Computed values

HfSnS$_{4}$ (P2/m) was studied in HSE06+D3, where its calculated minimum direct band gap equals 1.53 eV, its density equals 5.43 g/cm^3 and its decomposition energy ΔE$_{d}$ (compound minus competing phases) equals 61 meV atom⁻¹. Within HSE06+D3, InAl$_{4}$Bi$_{2}$Sb$_{3}$ (C2) is found to have a calculated minimum direct band gap of 1.39 eV, a density of 5.57 g/cm^3 and a decomposition energy ΔE$_{d}$ (compound minus competing phases) of 42 meV atom⁻¹. Within HSE06, Tl$_{3}$LaS$_{3}$ (R$\bar{3}$) is found to have a calculated minimum direct band gap of 2.24 eV. Within HSE06, CaPb$_{4}$Te$_{5}$ (C2/m) is found to have a calculated minimum direct band gap of 1.57 eV. Within HSE06, Hg8Mo3O13 (P2/c) is found to have a calculated minimum direct band gap of 2.04 eV and a calculated band gap with SOC of 1.99 eV. Lu$_{4}$SnGe$_{2}$O$_{12}$ (C2/m) was studied in HSE06, where its calculated minimum direct band gap equals 4.73 eV, its calculated band gap with SOC equals 4.63 eV, its density equals 8.64 g/cm^3 and its decomposition energy ΔE$_{d}$ (compound minus competing phases) equals 18 meV atom⁻¹. Within r2SCAN, MnAlAsSe (R3m) is found to have a calculated minimum direct band gap of 0.81 eV. InS (P6$_{3}$mc) was studied in HSE06, where its calculated minimum direct band gap equals 1.57 eV and its calculated band gap with SOC equals 1.57 eV. In the lab, InS (Pnnm) shows a band gap of 1.9 eV (single crystal, 300 K, optical measurements). In the lab, InS (β, orthorhombic) shows a smallest direct gap of 2.58 eV.